DFT results

1. RbKNaSb(110) in #216, 11.5 Å thick: HISS computed band gap 0.95 eV
2. Rb4K8SbAsBi2 in Imm2: HSE computed band gap 0.42 eV
3. CaIrGa3 in I4mm, (100) surface, 4.2 Å film: HSE computed band gap 0.00 eV
4. TiV2N in P4/nmm: PBEsol+DMFT computed band gap 0.00 eV
5. ordered Sr0.5Ca0.5CuP in #164: HSE (remark: doubtful) computed band gap 0.40 eV
6. HfPtNiIn in F-43m, (110) surface, 6.8 Å film: HSE computed band gap 0.00 eV
7. Hf2ZrN in Pnna, (110) surface, 9.4 Å film: BEEF-vdW computed band gap 0.00 eV
8. Sr5Nb4O15 in #164: r²SCANh computed band gap 3.98 eV; vs experiment: Sr5Nb4O15 (P-3c1): band gap 4.04 eV (powder, diffuse reflectance onset)
9. Ni in R-3m, (10-11) surface, 10.5 Å film: HISS computed band gap 0.00 eV; vs experiment: bulk Ni (Fm-3m): band gap 0 eV (a metal, no gap)
10. Y4HfRh5 in #123: HSE computed band gap 0.00 eV
11. Sc5CoNi4(110) in #123, 6.6 Å thick: HSE computed band gap 0.00 eV
12. Li14Cu2O9 in #147: N12 computed band gap 0.00 eV
13. Ti7Rh(100) in #71, 7.7 Å thick: HSE computed band gap 0.00 eV
14. VCrFe2(110) in #216, 6.0 Å thick: r²SCAN (remark: doubtful) computed band gap 0.00 eV
15. Rb3TaS2Se2 in Fmm2: DD-r²SCANH computed band gap 4.29 eV
16. MnFeB2(010) in #38, 7.2 Å thick: HISS computed band gap 0.00 eV
17. Sc2TeSe in P4/mmm: rMS-RPBEl computed band gap 0.00 eV
18. LiTiSi2O6(001) in #15, 7.4 Å thick: HSE12 computed band gap 1.85 eV
19. Si2CGe(110) in #42, 13.0 Å thick: HSE computed band gap 0.74 eV
20. Mn2Fe4MgZnN2 in I4/mmm: r²SCAN+rVV10 computed band gap 0.00 eV
21. Au2Ga5(001) in #15, 12.3 Å thick: HSE computed band gap 0.00 eV
22. Hg2ZnSe3 in P3m1, (11-20) surface, 4.2 Å film: HSE computed band gap 2.26 eV
23. VW(110) in #227, 8.7 Å thick: HSE computed band gap 0.00 eV
24. Ag3AuIn4Sn4 in #215: GGA-PBEsol computed band gap 0.00 eV